hybrid DFT (HSE06) run on ZrRu2Zn [P4/mmm] finished: calculated band gap = 0.00 eV
hybrid DFT (HSE06) run on TiNbZn₂ [P4/mmm, no. 123], ε_[100] = +2%, uniaxial finished: calculated band gap = 0.00 eV
HISS run on NiS [Fm-3m] finished: calculated band gap = 0.00 eV [expt.: NiS (hexagonal NiAs-type, low-temperature phase, P63/mmc): band gap 0.15 eV (single crystal, optical reflectivity)]
SCAN+rVV10 run on CrAl5 [P6322], on the lattice of MoAl5 finished: calculated band gap = 0.00 eV